Computed values

crystal, space group, system, functional, remark, result, expt.
melilite-type CuBa2Ge2O7(2 0 1) surface, -, "terminated by O over O, O, O, Ge, Ge and Ba2O", DFT (r2SCAN), -, sphere-integrated magnetisation of the outermost copper atoms 0.60 μB, -
IGZO, P2/m, "(Zn_Ga–Si_Ga) defect complex, modeled as an ordered alloy", DFT (r2SCAN), -, association energy for (Si_Ga–Zn_Ga)⁺¹ from Si_Ga⁺¹ + Zn_Ga⁰ (energy cost of separating the pair) 0.27 eV; association energy for (Si_Ga–Zn_Ga)⁰ from Si_Ga⁺¹ + Zn_Ga⁻¹ (energy cost of separating the pair) 0.56 eV, -
yttrium orthoaluminate perovskite, -, "F_O center, Wyckoff position 8d at (0.21, 0.54, 0.71)", r2SCAN with HSE06 band edges, -, "zero-phonon line for hole capture in charge state 0 6.50 eV; lattice relaxation energy for hole capture by the 0 charge state 1.07 eV; ⟨ħω⟩ (h⁺ capture, initial q = 0) 64 meV; lower bound on the Huang–Rhys factor S for hole capture in charge state 0 16.7; classical barrier ΔE_b for non-radiative hole capture in the 0 charge state 6.93 eV; free-to-bound emission peak (radiative hole capture, initial q = 0) 5.44 eV", -
barium strontium tungsten oxide (Ba2SrWO6), R-3, W_Sr center, r2SCAN with HSE06 band edges, further charges may be stable, ZPL (e⁻ capture at q = +5) 3.48 eV; Franck–Condon shift for electron capture at charge +5 0.34 eV; PL band maximum ħω_max for radiative capture of a CBM electron in charge state +5 3.14 eV; emission linewidth at 300 K for electron capture by the +5 charge state 0.31 eV, -
Sr3AlP3, Cmce, "Li on Sr's site, site 8f at 0 0.17 0.15", DD-RSH-CAM, further charges may be stable, (0/-1) level relative to the valence band maximum 0.36 eV; (0/-1) level's depth below the conduction band minimum 1.65 eV, -
NASICON-type BaTi4P6O24(10-11) surface, -, "terminated by O over O, PO2 and Ti", DFT (r2SCAN), -, surface energy per unit area 1.30 J/m2, -
lanthanum iridium oxide (La2Ir2O7), Fd-3m, "(1 1 0)-oriented surface, terminated by LaIrO3 over 2 O", DFT (r2SCAN), -, workfunction 4.15 eV, -
Sr13Si14O(0 1 0) surface, C2/m, terminated by Sr13Si14O over Sr13Si14O, DFT (r2SCAN), -, surface energy per unit area 0.92 J/m2, -
bixbyite indium oxide, -, "diffusion of the Zr_In-V_In complex, 2- charge state", hybrid DFT (HSE06), -, migration barrier in all three dimensions 2.88 eV; highest saddle-point energy for solute jumps 2.88 eV, -
zinc selenide, -, "Ar_i migration, neutral charge state", hybrid DFT (HSE06), this method missed its lab check, migration energy for three-dimensional diffusion 0.54 eV, -
Ca2ScSbO6, P21/c, Fe on Sc's site, r2SCAN with HSE06 band edges, further charges may be stable, PL band width W(300 K) for hole capture by the -1 state 0.63 eV, -
TiTaN2, P4/mmm, dilute Sn solute, DFT (r2SCAN), it replaces Ta; with a chemical potential of -1.56 eV for the replaced atom, heat of solution with respect to the pure elemental solute 3.48 eV, -
TiNi2Cu intermetallic, Pmmn, "(0 1 0)-oriented surface, terminated by a half layer of Ni over TiCu", DFT (r2SCAN), -, surface energy per unit area 2.51 J/m2, -
zinc indium fluoride (ZnInF3), Cmcm, "(0 2 1)-oriented surface, terminated by F over InF, from the bulk band edges", r2SCAN+rVV10, -, electron affinity 4.45 eV, -
β-silicon nitride, P63/m, Ti_Si center, PBE0, -, (0/-1) level relative to the valence band maximum 3.98 eV; (-1/-2) level relative to the valence band maximum 5.79 eV, -
CBTS(10-10) surface, P3121, "terminated by S over Sn, S and Cu, from the bulk band edges", hybrid DFT (HSE06), -, electron affinity 3.44 eV, "BaCu2SnS4 (P3121): electron affinity 3.28 eV (film, UPS and inverse photoemission)"